Simulation summary

Task: estimate the EAM (force field) result for Ti4NiAg [Cmmm] (on the lattice of Ti4PdAg) (remark: doubtful: it relaxed to a cell whose proportions differ from the given one's by over 8%).
Answer: lowest ω_opt(Γ) (< 0 if imaginary) 119.3 cm^-1

Q: What does DFT (r2SCAN) give for RuZr2Si2 [Immm]?
A: The density is 6.747 g/cc, the mean nearest-neighbour distance is 2.562 Å, the lattice parameter a is 3.834 Å, the unit cell dimension b is 5.283 Å, the lattice parameter c is 8.255 Å and the average of the 4 shortest interatomic distances from the Ru site is 2.394 Å.

Q: What does DFT (r2SCAN) give for Ge4C [R3m] (+1% biaxial strain in the (0001) plane)?
A: The volume is 18.7 Å^3/atom.

Q: What does DFT (PBEsol) give for CdK4P2 [R-3m] (remark: without LO-TO splitting)?
A: The highest phonon wavenumber at q = 0 (without LO–TO splitting) is 344 cm^-1.
Measurements on it find a highest zone-centre phonon of 355 cm⁻¹ (powder, far-infrared absorption).

Q: What does PBE0+SOC give for ordered CdS0.2Se0.6Te0.2 [R3m] (-1.2% uniaxial strain along [11-20])?
A: The volume is 29.2 Å^3/atom.

Task: estimate the DFT (PBEsol) result for Mg4Rh2SnGe [P-6m2].
Answer: electronic density of states near the Fermi level (within about 0.2 eV) 0.354 states/eV per atom, Hill-averaged shear modulus GH 46.67 GPa, VRH-averaged elastic modulus E 119.9 GPa, elastic tensor component C11 187.6 GPa, elastic tensor component C12 104.7 GPa and elastic tensor component C13 41.55 GPa

Task: estimate the DFT (r2SCAN) result for PtTiSi [F-43m].
Answer: volume 16.9 Å^3/atom

Q: What does DFT (r2SCAN) give for MoWTiSi6 [Fmm2]?
A: The volume is 13.6 Å^3/atom.